Simulation summary

At the rev-vdW-DF2 level, NbV$_{2}$Al$_{3}$ in C2/m, no. 12 shows a mean atomic volume of 15.0 Å3/atom.
According to r2SCAN meta-GGA, CsCl$_{3}$ in R$\bar{3}$m, no. 166 has a D$_{calc}$ of 3.071 g/cc, a mean nearest-neighbor separation of 2.598 angstrom, an a-axis lattice constant of 6.222 angstrom, a lattice constant c of 11.57 angstrom and an average distance from the Cl site to its first coordination shell of 2.303 angstrom.
According to DFT (PBEsol), TiPtAl$_{5}$ in P4/mmm, no. 123 has a lowest ω$_{opt}$(Γ) (< 0 if imaginary) of 127.9 cm^-1, a phonon-limited basal-plane resistivity at 300 K of 24.25 μΩ·cm, a phonon resistivity ρ$_{ph}$ parallel to c at T = 300 K of 43.99 μΩ·cm, an e-ph coupling constant of 0.482 and a conduction-electron mean free path at 300 K of 5.588 nm.
According to MACE-MPA-0 (machine-learned potential), NaAuBaTeSe in P2, no. 3 (uniaxially strained by -0.8% along [010]) has a strain energy of 0.128 meV/atom and a uniaxial stress σ (positive in tension) of -0.153 GPa.
At the r2SCAN meta-GGA level, YSc$_{3}$ in P6$_{3}$/mmc, no. 194 (remark: doubtful) shows a phonon-limited basal-plane resistivity at 300 K of 143.2 μΩ·cm, a phonon resistivity ρ$_{ph}$ parallel to c at T = 300 K of 39.34 μΩ·cm, an e-ph coupling constant of 0.694 and a conduction-electron mean free path at 300 K of 1.476 nm.
Measurements on unstrained LuTaO4 (P2/c) find a volume of 11.92 Å³/atom (diffraction). At the PET-MAD-S 1.6 (machine-learned potential) level, fergusonite LuTaO$_{4}$ in C2/c, no. 15 (-1.6% (001) biaxial strain) shows a mean atomic volume of 11.6 Å3/atom.
According to SevenNet-0 (machine-learned potential), RbPtO$_{6}$Cl in P312, no. 149 has a mean atomic volume of 15.4 Å3/atom.
According to DFT (PBEsol), Al$_{6}$AsSb$_{5}$ in P3m1, no. 156 has a CBM effective mass of 0.12 m₀.
According to DFT (PBEsol), LaAlF$_{6}$ in Fm$\bar{3}$m, no. 225 has a lowest ω$_{opt}$(Γ) (< 0 if imaginary) of 17.41 cm^-1.
At the PBEsol+DMFT level, Heusler MnFe$_{2}$Si (uniaxially strained by -0.75% along [001]) shows a computed E$_{gap}$ of 0.00 eV.
At the DFT (PBEsol) level, AuCd$_{2}$GaTe$_{4}$ in I$\bar{4}$2m, no. 121 shows a C$_{44}$ of 22.13 GPa, a Poisson's ratio (Hill) of 0.343, an aggregate compressional wave velocity V$_{P}$ of 3.254 km s⁻¹, a S-wave velocity of the polycrystalline material of 1.591 km s⁻¹ and a θ$_{D}$ from elastic constants of 168.0 K.
At the HSEsol+SOC level, Sc2PtAg in P4/mmm shows an average band velocity magnitude at E$_{F}$ of 7.016 10⁵ m/s.
At the MS-PBEl level, HfTiHg in P4/nmm (on the lattice of HfTiAg) shows a density of electronic states g(E) within roughly 0.2 eV on either side of the Fermi level of 0.964 states/eV per atom.
At the r2SCAN meta-GGA level, Lu$_{2}$MnNi$_{3}$Ge$_{4}$ in C222, no. 21 (remark: doubtful: a missing or small moment may come from starting with too little spin, or none) shows a formation energy from the elements of -0.55 eV per atom.
According to r2SCAN meta-GGA, Ti$_{2}$Pt in I4/mmm, no. 139 has an in-plane ρλ product of 9.029 10⁻¹⁶ Ω m² and a (ρλ)_c of 15.99 10⁻¹⁶ Ω m².
According to DFT (PBEsol), BaSrPtSi in R3m, no. 160 has a C$_{13}$ of 5.88 GPa, a C$_{33}$ of 27.83 GPa, a C$_{44}$ of 2.34 GPa, a polarization-averaged intraband plasma energy of 2.491 eV, an intraband plasma frequency ω$_{p}$ (E ∥ ab) of 2.979 eV and a ρ$_{0λ}$ averaged over transport directions of 36.44 10⁻¹⁶ Ω m².
At the SevenNet-0 (machine-learned potential) level, Si$_{2}$ClF$_{5}$ in I4mm, no. 107 (remark: doubtful: it relaxed to a cell whose proportions differ from the given one's by over 8%) shows a mean atomic volume of 23.4 Å3/atom.
According to DFT-LDA, LiSeS$_{7}$ in Cm, no. 8 has a computed E$_{gap}$ of 0.00 eV.
According to r2SCAN meta-GGA, ordered Mg$_{0.75}$Cd$_{0.25}$Te$_{0.25}$S$_{0.75}$ in R3m, no. 160 has a mean atomic volume of 25.7 Å3/atom.
According to BEEF-vdW, Li2MgZnSb2 in P-4m2 has a reciprocal of the direction-averaged inverse hole effective mass of 0.161 m₀.
At the DFT (PBEsol) level, CdSnAsSb in R3m (+4.5% uniaxial strain along [0001], other dimensions held) shows a lowest ω$_{opt}$(Γ) (< 0 if imaginary) of 39.18 cm^-1.
According to r2SCAN meta-GGA, Fe3Ga in Immm has an a-axis lattice constant of 3.073 angstrom, a b-axis lattice constant of 4.026 angstrom, a lattice constant c of 7.916 angstrom, a D$_{calc}$ of 8.046 g/cc, a mean nearest-neighbor separation of 2.475 angstrom and a shortest bond length from Fe to its first coordination sphere of 2.456 angstrom.
At the PET-OMat-S (machine-learned potential) level, ordered ZnS$_{0.25}$Te$_{0.75}$ in R3m, no. 160 shows a mean atomic volume of 27.2 Å3/atom.
At the r2SCAN meta-GGA level, Mg5PdIn in P4/mmm shows a density of electronic states g(E) within roughly 0.2 eV on either side of the Fermi level of 0.318 states/eV per atom.